compound, space group, case, functional, remark, result, observed
demicheleite-(I) (bismuth sulfoiodide), "Pnma, No. 62", -1.5% [010] uniaxial strain, PBE+D3(BJ), -, mean atomic volume 29.8 Å³ per atom, unstrained BiSI (Pnma): volume = 29.62 Å³/atom (diffraction)
trigonal AlGaN₂, "P3m1, No. 156", "ε_biax = -3% in the (0001) plane, all other strains zero", PBE, -, me* 0.26 m0, -
NiAl3, R-3m, -, PBE, -, average DOS within approximately ±0.2 eV of the Fermi level 0.318 states/eV per atom; mean magnitude of the group velocity on the Fermi surface 6.608 10⁵ m/s, -
orthorhombic CsCu₂I₃, "Cmcm, No. 63", -, PBEsol, -, density 5.109 g cm⁻³; average nearest-neighbor distance 2.802 Å; unit-cell parameter a 11.37 Å; lattice constant b 13.65 Å; lattice parameter c 5.365 Å; I-site bond distance averaged over the first neighbor shell 2.637 Å, "density = 5.01 g/cm³ (single crystal), a = 10.548, b = 13.172, c = 6.097 Å (diffraction, on the paper's own axes)"
trigonal GaInO₆Sc₂, "P-3m1, No. 164", ε_biax = +1.6% in the (0001) plane, PBEsol, -, mean atomic volume 12.4 Å³ per atom, -
1T-SSeSn, -, ε_biax = +2.4% in the (0001) plane, PBE+D3(BJ), without LO-TO splitting, top zone-centre optical mode 289 cm⁻¹, -
hexagonal bismuth tellurochloride, "P6₃mc, No. 186", "ε_biax = +1.6% in the (0001) plane, all other strains zero", PBE0, -, calculated minimum direct band gap 2.340 eV, "unstrained BiTeCl (polar hexagonal layered, P63mc): band gap = 0.7 eV (optical spectroscopy)"
hexagonal MoReSe₄, "P-6m2, No. 187", -, PBE, -, average DOS within approximately ±0.2 eV of the Fermi level 0.549 states/eV per atom; spin polarization near EF 21.38 %; maximum spin magnetic moment on a single atom 0.455 Bohr magnetons, -
monoclinic GaInSb₃Y, "C2/m, No. 12", -, PET-OMat-S (machine-learned potential), -, formation enthalpy -0.22 eV per atom, -
dhcp Pd, P63/mmc, +3% biaxial strain in the (0001) plane, r2SCAN, -, calculated band-gap energy 0.00 eV, "unstrained Pd (phase not stated): band gap = 0 eV (a metal, no gap)"
rhombohedral CoRuSi₄, "R-3m, No. 166", -, PBE, -, mean atomic volume 14.1 Å³ per atom, -
orthorhombic titanium orthosilicate, "C222₁, No. 20", -, rigid-ion Morse (force field), -, GH 25.27 GPa; Young's modulus (Voigt–Reuss–Hill average) 36.28 GPa; Poisson's ratio from the Hill-averaged bulk and shear moduli -0.282; longitudinal acoustic velocity (polycrystalline average) 4.502 km/s; vt (polycrystal) 3.516 km/s; elastic Debye temperature θD 418.6 K, -
body-centered cubic vanadium, -, under an applied pressure of 20 GPa, EAM (force field), -, mean atomic volume 12.7 Å³ per atom, V (Im-3m) at ambient pressure: volume = 13.85 Å³/atom (diffraction)
rhombohedral La₂S₆W, "R-3, No. 148", under an applied pressure of 3 GPa, optB88-vdW, -, calculated band-gap energy 0.00 eV, -
Ti3Co3Ge2Si, P-62m, -4.5% biaxial strain in the (0001) plane, PBEsol, -, mean atomic volume 12.4 Å³ per atom, -
monoclinic GeNi₂Si, "P2₁/m, No. 11", ε_biax = +1% in the (001) plane, PBEsol, -, unit-cell parameter a 5.291 Å; lattice constant b 3.406 Å; lattice parameter c 11.17 Å; density 7.199 g cm⁻³; average nearest-neighbor distance 2.300 Å; minimum first-shell distance around Ni 2.270 Å, -
tetragonal F₆PbRb₂Sn, "P4/mmm, No. 123", -, PBEsol, -, me* 0.41 m0, -
Bi4TeSe5, -, sheet, PBEsol, -, average nearest-neighbor distance 2.899 Å; distance between the outermost atomic planes 7.179 Å; unit-cell parameter a 4.148 Å; lattice constant b 7.181 Å; Te-site bond length averaged over the 3 nearest neighbours 3.020 Å, -
cubic Cl₆KNaW, "F-43m, No. 216", -, PBEsol, -, average DOS within approximately ±0.2 eV of the Fermi level 0.998 states/eV per atom, -
monoclinic B₇N₈Sc, "Cm, No. 8", +3% [010] uniaxial strain, GLLB-SC, -, calculated minimum direct band gap 3.470 eV, -
trigonal S₇SeW₄, "P3m1, No. 156", ε_biax = +0.8% in the (0001) plane, PBE+D3(BJ), without LO-TO splitting, top zone-centre optical mode 431 cm⁻¹, -
hexagonal CaGa₂, "P6₃/mmc, No. 194", "ε_biax = +2% in the (0001) plane, all other strains zero", PET-OMat-S (machine-learned potential), -, energy relative to the unstrained structure 6.848 meV per atom; direction-averaged in-plane stress σip (positive for tension) 2.402 GPa, -
orthorhombic CoFe₂NiPd₂, "Amm2, No. 38", "+3% strain along [010], no Poisson relaxation", PBEsol, -, net magnetic moment μ 1.51 μ_B/atom, -
monoclinic Mo₂W₃, "C2/m, No. 12", ε_biax = +1.6% in the (001) plane, EAM (force field), -, mean atomic volume 16.2 Å³ per atom, -
hexagonal LiNaTe₂, "P6₃/mmc, No. 194", -, MACE-MPA-0 (machine-learned potential), -, formation enthalpy -0.70 eV per atom, -
rhombohedral germanium selenide, "R3m, No. 160", -, PW91, -, mean atomic volume 23.7 Å³ per atom, GeSe (Pnma): volume = 22.91 Å³/atom (diffraction)
monoclinic Cd₃HgS₃Se, "Pm, No. 6", +1.5% [001] uniaxial strain, PBEsol, -, calculated minimum direct band gap 0.317 eV, -
rhombohedral AsIn₂P, "R-3m, No. 166", -, PBEsol, -, calculated band-gap energy 0.00 eV, -
orthorhombic Pb₃Se₄Sn, "Cmmm, No. 65", ε_biax = +0.75% in the (001) plane, GFN1-xTB (tight binding), -, mean atomic volume 25.2 Å³ per atom, -
orthorhombic AsGaIn₂N₂, "Imm2, No. 44", -, PET-OMAD-S+D3(BJ) (machine-learned potential), without LO-TO splitting, top zone-centre optical mode 573 cm⁻¹, -
orthorhombic Si₈Ti₃Zr, "Amm2, No. 38", -1.5% [100] uniaxial strain, r2SCAN, -, energy relative to the unstrained structure 2.965 meV per atom; uniaxial stress σ (positive in tension) -4.200 GPa, -
tetragonal O₄TiZr, "P-4m2, No. 115", -, SevenNet-0 (machine-learned potential), -, formation enthalpy -3.09 eV per atom, "O4TiZr (Pbcn): formation enthalpy = -2024.1 kJ/mol, or -3.4964 eV/atom (298 K)"